Calculated properties

crystal	space group	case	theory	remark	ω_max(Γ) [1/cm]	measured
C15 TiCo2	Fd-3m	+5.4% shear strain between [001] and [110]	DFT-r2SCAN	without LO-TO splitting	391	-
GaAl₃As₄	P3m1	on the lattice of InAl3As4	GFN1-xTB (tight binding)	without LO-TO splitting	347	-
CaScCu2Pb2	P-3m1	-	DFT-PBEsol	without LO-TO splitting	214	-
Sr₂Pd	Fm3̄m	-	DFT-r2SCAN	without LO-TO splitting	129	-
Li2ZnSnTe4	I-42m	-	PET-OMat-S (machine-learned potential)	without LO-TO splitting	314	-
TiSeTe	P3̄m1	on the lattice of HfSeTe	HSE06+D3(BJ)	without LO-TO splitting	285	-
Sn₂PtS₃Se₃	Cm	-1% biaxial strain in the (001) plane	r²SCAN+rVV10	without LO-TO splitting	333	-
perovskite YRuO₃	-	+2.4% biaxial strain in the (010) plane	DFT-PBEsol	without LO-TO splitting	610	-
SiC	P3m1	-3% uniaxial strain along [11-20]	Vashishta (force field)	without LO-TO splitting	1041	unstrained SiC (3C (zinc blende), F-43m): highest zone-centre phonon 797.5 cm⁻¹ (292 K, FTIR reflectance)
BaHOI	P63mc	-	DFT-r2SCAN	without LO-TO splitting	3726	-
HfZrPd₄	F4̄3m	-	MACE-MPA-0 (machine-learned potential)	without LO-TO splitting	314	-
Mg₃N₂	P6₃/mmc	-	SG4	without LO-TO splitting	665	-
CsPbSb	P6₃mc	-	DFT-PBEsol	without LO-TO splitting	140	-
MgHg₃SSe₂Te	Cm	-2.4% biaxial strain in the (100) plane	SevenNet-l3i5+D3(BJ) (machine-learned potential)	without LO-TO splitting	341	-
hexagonal Y₂O₂S	P3̄m1	-	MACE-MPA-0 (machine-learned potential)	without LO-TO splitting	410	-
wurtzite BeO	P6₃mc	-	DFT-r2SCAN	without LO-TO splitting	897	highest zone-centre phonon 1097 cm⁻¹ (bromellite, Raman)